Computed values

Cd2SiTe4 (I-4, No. 82), (001) surface; r2SCAN+rVV10; ionization potential (semilocal DFT): 5.09 eV; electron affinity (semilocal DFT): 3.56 eV
Sn2Hf2Sr6Ba2O14SeS (C2, No. 5), (010) surface; r2SCAN; γ_surf: 1.06 J m⁻²
AlGaAgRbS4 (C2/c, No. 15); r2SCANh; calculated Eg (direct): 2.95 eV; theoretical density: 3.60 g/cc
As4S6 (Fd-3m), (111) surface; r2SCAN+rVV10; ionization energy: 6.02 eV
BiB7O12 (P1); r2SCAN; total magnetic moment per atom: 0.00 Bohr magnetons per atom
CdSr2S3 (Pnma, No. 62); r2SCAN+rVV10; ionisation energy of a hydrogen-like donor: 35.1 meV; effective Bohr radius of a hydrogenic donor: 16.4 Å; static relative permittivity εr screening a point charge: 12.6
ZnCdTe2 (I-42d, No. 122); r2SCAN; modulus of elasticity in shear: 19 GPa; Young's modulus of elasticity: 50 GPa
VYO4 (I41/amd, No. 141); r2SCAN+rVV10, harmonic; min. optical phonon freq. at Γ (DFT-r2SCAN, neg. if imag.): 82 cm^-1; highest Γ-point phonon frequency without LO-TO splitting (r2SCAN): 921 cm^-1; min. cell-doubling phonon freq. (r2SCAN, imaginary as negative): 59 cm^-1; r2SCAN most negative phonon frequency (0 if no imaginary modes): 0 cm^-1; upper limit of the r2SCAN phonon spectrum: 976 cm^-1; r2SCAN phonon frequency averaged over all modes: 393 cm^-1 [observed: highest zone-centre phonon 890 cm⁻¹ (spontaneous Raman)]
Fe4Lu3TbSi8 (Pm, No. 6); r2SCAN; formation enthalpy: -0.59 eV/atom
GeSiSe4 (P-42m, No. 111); r2SCAN+rVV10; total magnetic moment per atom: 0.00 Bohr magnetons per atom
chalcopyrite CdSiAs2, (103) surface; r2SCAN+rVV10; γ_surf: 0.89 J m⁻²
CdBe2S3 (Cmc21), P on S's site; r2SCAN+rVV10, against HSE06's band edges; acceptor charge transition level referenced to the VBM: 1.33 eV; ionisation energy of the defect's deepest level with respect to the closer band edge: 1.33 eV; E_peak of the acceptor emission: 2.51 eV; classical capture barrier: 3.81 eV
PbIr8Sr3Ge6Si2 (P4mm, No. 99); r2SCAN; total magnetic moment per atom: 0.00 Bohr magnetons per atom
ReW7Si4 (P4mm, No. 99); r2SCAN; formation enthalpy: -0.16 eV/atom
AlIn14Sb3As12 (P1, No. 1); HSE06; calculated band gap: 0.45 eV
Mg3Er4Si2 (Cmmm, No. 65), (110) surface; r2SCAN; γ_surf: 1.05 J m⁻²
GeSi3C4 (I-42m); diffusion Monte Carlo on cohesion (with LDA's fixed nodes); diffusion Monte Carlo cohesive energy: 6.23 eV/atom
B2 TlMg (Pm-3m, No. 221), (221) surface; r2SCAN; work function: 3.80 eV
Pb3HfO8 (P2/c), start: r²SCAN; G0W0@r2SCAN; minimum over k of Ec(k) − Ev(k) in r2SCAN-based G0W0: 1.88 eV; G₀W₀/r²SCAN gap difference Eg(direct) − Eg(fundamental): 0.10 eV
Cu5NiCa6As6 (P-62m, No. 189); HSE06; formation enthalpy: -0.92 eV/atom
Rh3LiO6 (Pnnm, No. 58); r2SCAN; theoretical density: 6.96 g/cc; E_compound − E_competing phases: 64 meV per atom; atomization energy per atom: 4.58 eV/atom; DOS at the Fermi level: 0.29 per eV per atom
GaPtBaO (P4/nmm, No. 129); r2SCAN; mean atomic volume: 19.3 Å3/atom
AgAlTe2 (I-42d), (211) surface; r2SCAN; γ_surf: 0.41 J m⁻²
Mg3NF3 (Pm-3m, No. 221); G0W0 with the Bethe-Salpeter equation (from r2SCAN); calculated G0W0+BSE optical gap: 6.45 eV; lowest direct exciton energy (G0W0+BSE): 6.45 eV; calculated electron–hole binding energy counted in the optical gap E_opt: 0.67 eV
Nd2Cu(SO4)2(TeO3)2 (P-1); r2SCAN+U (remark: 4f moments left out); maximum local magnetic moment: 0.72 Bohr magnetons; μ_0M_s: 0.00 T; magnetic energy difference ΔE = E_other − EFM (lowest-energy other order): -2 meV per magnetic atom
RuZn (R-3m), (0001) surface; r2SCAN; γ_surf: 0.80 J m⁻²
Pt2MoP7F24 (R3m), (13-41) surface; r2SCAN+rVV10; γ_surf: 0.13 J m⁻²
NiYF5 (C2/c, No. 15), (010) surface; r2SCAN; E_ads of CO (this calculation's functional): -0.71 eV; adsorbate bond length d(CO): 1.124 Å
Ir2Ba7O13 (P1, No. 1), (11-1) surface; r2SCAN; adsorption energy of atomic hydrogen on a surface anion: -1.39 eV
PdScAs (F-43m, No. 216); r2SCAN; mean atomic volume: 18.9 Å3/atom
NbAu3Mg2O6 (C2/m, No. 12); the study of doping limits (r2SCAN, against HSE06's band edges); p-type Fermi level limit above Ev: -1.04 eV; upper limit of the Fermi level under n-type doping, measured down from the CBM: 1.42 eV
MnAl2O4 spinel (Fd-3m); r2SCAN+U+rVV10; modulus of elasticity in shear: 84 GPa; Young's modulus of elasticity: 221 GPa [observed: shear modulus 88.7 GPa (single crystal, Brillouin scattering)]